First-principles data

1. GaAl₄Sb₅ (No. 44): r²SCAN + spin-orbit coupling (remark: The undoped crystal's own electrons and holes change the coefficient by 10 μV/K or more up to 10¹⁸ per cm³ at 900 K, and the second set's often at heavier doping and lower temperature too. Those values hang on the gap, and on giving electrons and holes the same relaxation time. r2SCAN usually makes a gap too narrow. HSE06 gives these bands a gap of 1.38 eV) intrinsic Seebeck coefficient along the b axis at 900 K 39 μV/K
2. RbHgPd₂F₈ (No. 2): r²SCAN absolute value of eQV_zz/h at the mercury nucleus 175 MHz, highest-frequency Hg NQR line 94.5 MHz
3. Ti₂ReHg (No. 123): r²SCAN Vzz at the Hg nucleus -4.14 ×10²¹ V/m², electric field gradient asymmetry η at the mercury nucleus 0.00, absolute value of eQV_zz/h at the mercury nucleus 38.8 MHz, highest-frequency Hg NQR line 19.4 MHz
4. Sr8PtIn2 (C2/m): r²SCAN Vzz at the Pt nucleus -8.76 ×10²¹ V/m², electric field gradient asymmetry η at the platinum nucleus 0.84
5. CrNi₅Pd₂ (No. 139): r²SCAN + spin-orbit coupling orbital magnetic moment of chromium with spins along c 0.011 μ_B, orbital magnetic moment of palladium with spins along c 0.017 μ_B, Cr orbital moment for magnetization along the a axis 0.013 μ_B, Pd orbital moment for magnetization along the a axis 0.016 μ_B
6. Y₂HfPt₉ (No. 123): r²SCAN Vzz at the Hf nucleus -3.64 ×10²¹ V/m², absolute value of eQV_zz/h at the hafnium nucleus 297 MHz, highest-frequency Hf NQR line 63.6 MHz
7. CoSb₃ (cobalt triantimonide) (No. 204): GW (G0W0 from r²SCAN) calculated band gap 0.63 eV [experiment: band gap = 0.03 eV (skutterudite, ultraviolet photoemission spectroscopy)]
8. HgGeSe (No. 31): r²SCAN+rVV10 Vzz at the Hg nucleus 3.60 ×10²¹ V/m², electric field gradient asymmetry η at the mercury nucleus 0.69, absolute value of eQV_zz/h at the mercury nucleus 33.7 MHz, highest-frequency Hg NQR line 18.2 MHz
9. K₃Hg₂CdF₉ (No. 164): r²SCAN Vzz at the Hg nucleus 3.76 ×10²¹ V/m², electric field gradient asymmetry η at the mercury nucleus 0.00, absolute value of eQV_zz/h at the mercury nucleus 35.2 MHz, highest-frequency Hg NQR line 17.6 MHz
10. MgCoFeO₄ (No. 91): r²SCAN+U V/N 9.9 Å³ per atom
11. V₁₂IrSi₃ (No. 47), 193Ir Mössbauer resonance: r²SCAN Ir Mössbauer ΔEQ -0.92 mm/s, Vzz at the Ir nucleus -5.38 ×10²¹ V/m², electric field gradient asymmetry η at the iridium nucleus 0.84
12. T2-phase Ta₅GeB₂, neutral Ge vacancy (VGe), Ge-rich regime: r²SCAN E_f (unrelaxed) 5.16 eV
13. NiPdAu (No. 63): r²SCAN + spin-orbit coupling orbital magnetic moment of palladium with spins along c 0.016 μ_B, Pd orbital moment for magnetization along the a axis 0.016 μ_B
14. La₂IrO₆ (No. 14), 193Ir Mössbauer resonance: r²SCAN Ir Mössbauer ΔEQ -1.20 mm/s, Vzz at the Ir nucleus -6.87 ×10²¹ V/m², electric field gradient asymmetry η at the iridium nucleus 0.92
15. Sr₃Fe₂OsO₉ (No. 164), 189Os Mössbauer resonance: r²SCAN quadrupolar coupling constant at the Os nucleus 0.48 mm/s
16. MnRh₆Pd (No. 123): r²SCAN + spin-orbit coupling orbital magnetic moment of manganese with spins along c 0.027 μ_B, orbital magnetic moment of palladium with spins along c 0.028 μ_B, Mn orbital moment for magnetization along the a axis 0.032 μ_B, Pd orbital moment for magnetization along the a axis 0.029 μ_B
17. La2PdPt (R-3m): r²SCAN Vzz at the Pt nucleus 1.69 ×10²¹ V/m², electric field gradient asymmetry η at the platinum nucleus 0.00
18. tetragonal AlInAs₂(001) [zincblende (100)] with a chalcopyrite MgGeAs₂(001) overlayer: HSE06 (remark: not checked against measurements) barrier height for holes going from MgGeAs₂ to AlInAs₂ 0.01 eV, barrier height for electrons going from AlInAs₂ to MgGeAs₂ 0.12 eV
19. orthorhombic Ni₃B(010) contact to rhombohedral Ge₄As₂Te₇(0001): r²SCAN+rVV10 with HSE06 band edges (remark: this method failed a lab check: a barrier's change between two metals on one substrate) electron injection barrier 0.22 eV
20. Sr₃Cr₂NbO₉ (No. 164): HSE06 maximum absolute site-projected moment within Cr spheres 2.23 μ_B
21. Fm-3m Na2O(110) on Pbca ZnAs(010): r²SCAN+rVV10 with HSE06 band edges barrier height for holes going from Na₂O to ZnAs -1.80 eV, barrier height for electrons going from ZnAs to Na₂O 0.89 eV
22. V₂MoAu (No. 129): r²SCAN Vzz at the Au nucleus -11.2 ×10²¹ V/m², electric field gradient asymmetry η at the gold nucleus 0.00
23. MnCu4Al (Cmmm): r²SCAN + spin-orbit coupling magnetocrystalline anisotropy energy per unit volume 0.082 MJ/m³, anisotropy energy E_ani 0.038 meV per magnetic atom
24. Cs₂AgAuH₆ (No. 139): r²SCAN Vzz at the Au nucleus 87.0 ×10²¹ V/m², electric field gradient asymmetry η at the gold nucleus 0.00, absolute value of eQV_zz/h at the gold nucleus 1151 MHz, highest-frequency Au NQR line 576 MHz
25. Ir (iridium) (No. 166): r²SCAN Vzz at the Ir nucleus -0.88 ×10²¹ V/m², electric field gradient asymmetry η at the iridium nucleus 0.00, absolute value of eQV_zz/h at the iridium nucleus 17.3 MHz, highest-frequency Ir NQR line 8.66 MHz
26. Na₂CeMnCl₈ (No. 10): r²SCAN + spin-orbit coupling orbital magnetic moment of manganese with spins along [3 0 2̄] 0.003 μ_B, orbital moment μL of Ce for b-axis magnetisation -0.021 μ_B, orbital moment μL of Mn for b-axis magnetisation 0.001 μ_B
27. CuSeO₄ (copper selenate) (No. 2): r²SCAN rms displacement of Cu along the a axis at 298 K 0.105 angstrom, u_rms(Cu) along b at 298 K 0.106 angstrom, 298 K rms displacement ⟨u_c²⟩^(1/2) of copper atoms 0.123 angstrom, rms displacement of Se along the a axis at 298 K 0.092 angstrom, u_rms(Se) along b at 298 K 0.093 angstrom, 298 K rms displacement ⟨u_c²⟩^(1/2) of selenium atoms 0.113 angstrom
28. K₂PbP₄O₁₂ (No. 82): r²SCAN 298 K rms displacement ⟨u_c²⟩^(1/2) of oxygen atoms 0.120 angstrom, rms vibrational amplitude of oxygen in a direction perpendicular to c at 298 K 0.122 angstrom
29. ZrTiCo₂ (No. 123): r²SCAN + spin-orbit coupling magnetocrystalline anisotropy energy per unit volume -0.15 MJ/m³, anisotropy energy E_ani -0.029 meV per magnetic atom
30. Ac₃InGa₅O₁₄ (No. 150): HSE06 calculated band gap 0.18 eV
31. YbB₆ (ytterbium hexaboride) (No. 221): HSE06 + spin-orbit coupling intrinsic carrier density at 300 K 5.8e+19 cm^-3, intrinsic carrier density at 600 K 1.8e+20 cm^-3, intrinsic carrier density at 900 K 3.4e+20 cm^-3
32. Cu₃AsS₄ (No. 31), Cu interstitial (Cuᵢ): HSE06 charge-state transition level (+/-) referenced to the VBM 0.77 eV, charge-state transition level (+/-) under the CBM 0.17 eV